Computed values

[SCAN] cubic titanium dihydride, 4.5 GPa: atomic volume = 6.9 Å³/atom; vs expt.: TiH2 (Fm-3m) at ambient pressure: volume 7.25 Å³/atom (diffraction)
[GGA-PBEsol] B2 BePd (Pm3̄m): atomic volume = 10.9 Å³/atom; vs expt.: volume 11.13 Å³/atom (diffraction)
[GGA-PBEsol] CaLi (Pm3̄m): atomic volume = 30.6 Å³/atom
[GGA-PBEsol] magnesite (magnesium carbonate) (R3̄c): atomic volume = 9.3 Å³/atom; vs expt.: volume 9.30 Å³/atom (diffraction)
[PET-MAD-S 1.6 (machine-learned potential)] TaV₂CN₂ (P3m1): atomic volume = 9.5 Å³/atom
[LDA] alpha-NiS (P63/mmc), -2.4% uniaxial strain along [1-100]: atomic volume = 12.4 Å³/atom; vs expt.: unstrained NiS (P63/mmc): volume 13.71 Å³/atom (300 K, diffraction)
[PET-OMAD-S (machine-learned potential)] WSi₂Ru (Fm3̄m): atomic volume = 13.2 Å³/atom
[GGA-PBE] gallium(III) arsenide, 6 GPa: atomic volume = 21.9 Å³/atom; vs expt.: GaAs (F-43m) at ambient pressure: volume 22.59 Å³/atom (diffraction)
[GFN1-xTB (tight binding)] Si₂GeSn (P4̄m2), (001) plane strained biaxially by +2%: atomic volume = 25.3 Å³/atom
[revPBE] cubic perovskite caesium cadmium fluoride (Pm3̄m): atomic volume = 19.9 Å³/atom
[LDA] AlB₂N₂P (P3m1), (0001) plane strained biaxially by -2%: atomic volume = 9.0 Å³/atom
[GGA-PBE] HfZrCN (P4/mmm): atomic volume = 12.3 Å³/atom
[GGA-PBE] WIr₂Al (P4/mmm): atomic volume = 14.4 Å³/atom
[GGA-PBEsol] antifluorite Na2S (Fm-3m): atomic volume = 23.0 Å³/atom; vs expt.: volume 23.39 Å³/atom (diffraction)
[r²SCAN] HfZr2N3 (I4/mmm): atomic volume = 11.9 Å³/atom
[GGA-PBE] Cu₄ICl₃ (P4̄3m): atomic volume = 22.0 Å³/atom
[GGA-PBE] TiBr2 (Fm-3m): atomic volume = 24.7 Å³/atom
[MACE-MPA-0 (machine-learned potential)] barium carbonate (R3m), uniaxial strain ∥ [0001]: +3%: atomic volume = 16.4 Å³/atom; vs expt.: unstrained BaCO3 (Pnma): volume 15.23 Å³/atom (298 K, diffraction)
[MACE-MPA-0 (machine-learned potential)] YGaN₂ (P3m1): atomic volume = 15.3 Å³/atom
[GGA-PBE] ScAlN2 (P-4m2): atomic volume = 12.6 Å³/atom
[GGA-PBEsol] Ga2InAs2Sb (I-4m2): atomic volume = 26.5 Å³/atom
[rev-vdW-DF2] B2 RhAl (Pm-3m): atomic volume = 13.3 Å³/atom
[PET-MAD-S 1.6 (machine-learned potential)] B₂SbP (P4̄m2): atomic volume = 14.6 Å³/atom
[GGA-PBEsol] B2 ScCu: atomic volume = 16.5 Å³/atom; vs expt.: volume 17.26 Å³/atom (diffraction)